{"compound": "perovskite-type Rh3SmB", "method": "PBEsol+U", "atomic volume [Å3/atom]": 14.7, "measured": "volume 14.76 Å³/atom (diffraction)"}